Eu2O2Te (I4/mmm): calculated and measured properties

Volume: expt.: 19.88 Å³/atom (diffraction) | calculated: r²SCAN 21.17 Å³/atom